Calculated properties

Compound  Symmetry  System  Theory  Remark  Result  lab value
WO<sub>3</sub>  Cmcm  -  DFT (PBEsol)  -  m<sub>e</sub>* 0.39 m₀  WO3 (P21/c): electron mass = 0.9 m_e (298 K, approximate value)
Nb<sub>5</sub>Se<sub>4</sub>  I4/m  -  vdW-DF  -  DOS near E<sub>F</sub> (about ±0.2 eV) 0.553 states/eV per atom  -
AgAuI<sub>2</sub>  P3m1  -  PET-OMat-S+D3(BJ) (machine-learned potential)  -  enthalpy of formation -0.2 eV atom⁻¹  -
LaLuF6  P2/m  +2.4% uniaxial strain along [010]  SevenNet-l3i5 (machine-learned potential)  -  strain energy E<sub>s</sub> 2.891 meV atom⁻¹; uniaxial stress (+ tensile, − compressive) 2.389 GPa  -
Sc<sub>2</sub>InHf<sub>2</sub>N<sub>5</sub>  R-3m  -2% uniaxial strain along [11-20]  DFT (PBE)  -  strain energy E<sub>s</sub> 5.481 meV atom⁻¹; uniaxial stress (+ tensile, − compressive) -6.657 GPa  -
Fe<sub>2</sub>CoPdNi<sub>4</sub>  Pmmm  -  SCAN  -  net magnetization 1.4 Bohr magnetons per atom  -
HfZrN<sub>2</sub>  P4/mmm  +0.8% biaxial strain in the (001) plane  DFT (PBEsol)  -  atomic volume 12 Å³ per atom  -
HfZrTiTe<sub>6</sub>  P3m1  +1.5% biaxial strain in the (0001) plane  optB88-vdW  -  theoretical band gap 0.0 eV  -
HfVMn  Imma  -2% uniaxial strain along [001]  DFT (PBE)  -  a-axis length 5.067 Å; unit cell dimension b 5.178 Å; cell parameter along the c axis 6.914 Å; calculated density 10.41 g cm⁻³; mean distance to the closest neighbouring atom 2.623 Å; shortest bond length from Hf to its first coordination sphere 2.861 Å  -
TiCoSi  Pnma  on the lattice of ScCoSi  DFT (PBEsol)  -  DOS near E<sub>F</sub> (about ±0.4 eV) 0.870 states/eV per atom  -
LaTaO<sub>4</sub>  P2/c  +6.75% shear strain between [001] and [010]  DFT (PBE)  doubtful  m<sub>e</sub>* 1.79 m₀  -
Hg<sub>2</sub>SSe  P-4m2  -  Stillinger-Weber (force field)  -  atomic volume 27 Å³ per atom  -
InBi  Immm  +1% uniaxial strain along [100]  DFT (PBEsol)  -  a-axis length 3.302 Å; unit cell dimension b 5.691 Å; cell parameter along the c axis 6.212 Å; calculated density 9.213 g cm⁻³; mean distance to the closest neighbouring atom 3.106 Å; shortest bond length from In to its first coordination sphere 3.106 Å  -
Li<sub>2</sub>Co<sub>3</sub>TaO<sub>8</sub>  R-3m  -  vdW-DF-cx  -  atomic volume 10 Å³ per atom  -
In<sub>10</sub>P<sub>8</sub>SbAs  Pm  -  GFN1-xTB (tight binding)  -  lowest Γ-point phonon frequency excluding acoustic modes (imaginary reported as negative) -30.27 cm-1  -
MnCoPt<sub>3</sub>Ni<sub>3</sub>  P-4m2  -1.5% biaxial strain in the (001) plane  DFT-LDA  -  DOS near E<sub>F</sub> (about ±0.2 eV) 1.420 states/eV per atom; spin polarisation near the Fermi level 43.71 %; maximum site-projected spin moment 2.760 μ_B; strain energy E<sub>s</sub> 5.849 meV atom⁻¹; direction-averaged in-plane stress σ<sub>ip</sub> (positive for tension) -5.395 GPa  -
Si4GeCSn2  Cm  +1.5% biaxial strain in the (001) plane  r2SCAN meta-GGA  -  atomic volume 21 Å³ per atom  -
HfZrO4  Cmmm  +1% uniaxial strain along [100]  HSE06@PBE  -  theoretical min. direct gap 5.587 eV  -
MgZnO<sub>2</sub>  P3m1  -  TPSS  -  theoretical band gap 1.8 eV  Mg0.5Zn0.5O (alloy): band gap = 4.5 eV (film, metastable solid solution)
NiAs-type PtSb  -  -1% biaxial strain in the (0001) plane  PET-OMAD-S (machine-learned potential)  -  atomic volume 20 Å³ per atom  unstrained PtSb (P63/mmc): volume = 20.10 Å³/atom (diffraction)
CdHg<sub>2</sub>S<sub>3</sub>  Cm  -  Stillinger-Weber (force field)  -  atomic volume 25 Å³ per atom  -
InAl7N8  P4/mmm  -  PET-OMat-S (machine-learned potential)  -  enthalpy of formation -1.0 eV atom⁻¹  -
ZnSiO3  C2/m  -  PBE+D3(BJ)  -  enthalpy of formation -2.1 eV atom⁻¹  ZnSiO3 (phase not stated): formation enthalpy = -1232 kJ/mol (298 K)
KAgH<sub>2</sub>O<sub>2</sub>  Pm  -  r2SCAN meta-GGA  doubtful: it includes the strain energy of another functional's geometry  enthalpy of formation -1.0 eV atom⁻¹  -